Calculated properties

r2SCAN+SOC gives the point defect Zn$_{Ga}$ in SrMgPd$_2$Ga (space group No. 119) (on 1 of 5 sublattice sites) a ΔE$_{sub}$ of 0.39 eV. MACE-MPA-0 (machine-learned potential) predicts that a (010)-oriented surface of Mg$_4$CuIn (space group No. 15) (t$_{film}$ = 12.4 Å) has a surface formation energy of 0.48 J/m^2. r2SCAN+D3(BJ)-ATM predicts that a (100)-oriented surface of Au$_3$Sn$_2$Sb (space group No. 15) (t$_{film}$ = 10.2 Å) has a vacuum work function of 4.37 eV. r2SCAN+D3(BJ)-ATM predicts that the point defect Sn$_{Sb}$ in Cs$_2$Ba$_3$Cu$_2$Sb$_2$S$_{10}$ (space group No. 2) (on 1 of 4 sublattice sites) has a M$_{tot}$ per cell of 1 μB and a largest on-site spin moment of 0.147 μB. r²SCAN gives ordered CuAlSe$_{0.5}$Te$_{1.5}$ (space group No. 8) an atomic volume of 26.0 Å^3/atom. SCAN+rVV10 predicts that Nb2MoCo (space group P4/mmm) has a magnetization M of 0.35 μB/atom. GGA-PBEsol gives USiS (space group No. 129) an atomic volume of 18.0 Å^3/atom. As measured, USiS (P4/nmm) has a volume of 19.59 Å³/atom (diffraction). r²SCAN gives Mn6Ge2P (space group P-62m) a cell parameter a of 6.392 Å and a c-axis lattice parameter of 3.394 Å.